cesium lithium thallium chloride Cs2LiTlCl6 [No. 225], (001) biaxial strain, ε = +0.5%
functional: r2SCAN
average volume per atom: 28.6 Å³/atom

Ag2HgGeS2Te2 [No. 5], uniaxially strained by -4.5% along [010]
functional: LDA
average volume per atom: 25.4 Å³/atom

2H delafossite cuprous aluminate, (10-10) biaxial strain, ε = -0.8%
functional: r2SCAN
average volume per atom: 9.8 Å³/atom
observed: unstrained CuAlO2 (P63/mmc): volume 9.99 Å³/atom (diffraction)

α-lithium oxide, uniaxially strained by +4.5% along [111]
functional: LDA
average volume per atom: 7.8 Å³/atom
observed: unstrained Li2O (Fm-3m): volume 8.22 Å³/atom (diffraction)

gallium aluminum oxide GaAlO3 [No. 11]
functional: LDA
average volume per atom: 10.4 Å³/atom

intermetallic PtAu5 [No. 65]
functional: EAM (force field)
average volume per atom: 17.7 Å³/atom

Zr3SeTe5 [No. 156], (0001) biaxial strain, ε = -1.6%
functional: r2SCAN+D3(BJ)
average volume per atom: 29.2 Å³/atom

BiSbTe2S [No. 10]
functional: r2SCAN+D3(BJ)
average volume per atom: 30.9 Å³/atom

beta-tin, uniaxially strained by +1% along [001]
functional: r2SCAN
average volume per atom: 27.7 Å³/atom
observed: unstrained Sn (I41/amd): volume 27.06 Å³/atom (298 K, diffraction)

CdHg2MgSSe3 [No. 6]
functional: HSE06
average volume per atom: 27.6 Å³/atom

Li2SnSSe2 [No. 44]
functional: PBEsol
average volume per atom: 23.8 Å³/atom

magnesium scandium hafnium oxide MgSc2HfO6 [No. 146]
functional: SevenNet-0 (machine-learned potential)
average volume per atom: 11.8 Å³/atom

titanium tin oxide Ti2SnO6 [No. 46]
functional: MACE-MPA-0 (machine-learned potential)
average volume per atom: 19.7 Å³/atom

strontium calcium tungsten oxide SrCaW2O8 [No. 82]
functional: PBEsol
average volume per atom: 13.6 Å³/atom

ordered NiAl0.75In1.25 [No. 215]
functional: r2SCAN
average volume per atom: 17.8 Å³/atom

InGaPSb [No. 156]
functional: r2SCAN
average volume per atom: 27.2 Å³/atom

intermetallic LaAuPb [No. 186]
functional: PET-OMAD-S (machine-learned potential)
average volume per atom: 26.4 Å³/atom

zirconium tantalum carbide ZrTaC2 [No. 166]
functional: r2SCAN
average volume per atom: 12.0 Å³/atom

Nd2Ru2GeSi [P4mm], at 4 GPa
functional: CHGNet 0.3.0 (machine-learned potential)
average volume per atom: 20.0 Å³/atom

copper nickel tin sulfide (Cu2NiSnS4) [No. 82]
functional: PBEsol
average volume per atom: 18.4 Å³/atom

intermetallic BaIrNiGa [No. 160]
functional: MACE-MPA-0 (machine-learned potential)
average volume per atom: 22.8 Å³/atom

Cs2SnHgBr6 [R-3], +3.6% biaxial strain in the (0001) plane
functional: PBEsol
average volume per atom: 36.6 Å³/atom

intermetallic LaAg4Zn [No. 65]
functional: r2SCAN
average volume per atom: 20.6 Å³/atom

barium calcium sulfide BaCa2S3 [No. 71]
functional: HSE06
average volume per atom: 27.6 Å³/atom

zinc-blende CdTe [F-43m], at 3 GPa
functional: r2SCAN
average volume per atom: 33.1 Å³/atom
observed: CdTe (F-43m) at ambient pressure: volume 34.01 Å³/atom (diffraction)

PNO2F6 [No. 12], at 1 GPa
functional: r2SCAN+rVV10
average volume per atom: 10.9 Å³/atom

D03 Fe3Ga
functional: LDA
average volume per atom: 10.9 Å³/atom
observed: Fe3Ga (Pm-3m): volume 12.45 Å³/atom (diffraction)

Na4H2O2BrCl [No. 6], uniaxially strained by -3% along [010]
functional: LDA
average volume per atom: 14.4 Å³/atom

intermetallic LaSn2 [No. 164]
functional: r2SCAN
average volume per atom: 30.6 Å³/atom

CaCd2GeSi [No. 107]
functional: r2SCAN
average volume per atom: 22.2 Å³/atom

Pt [I4/mmm]
functional: PBEsol
average volume per atom: 15.2 Å³/atom
observed: Pt (Fm-3m): volume 15.09 Å³/atom (diffraction)

lanthanum indium silicide La2InSi2 [No. 71]
functional: LDA
average volume per atom: 23.9 Å³/atom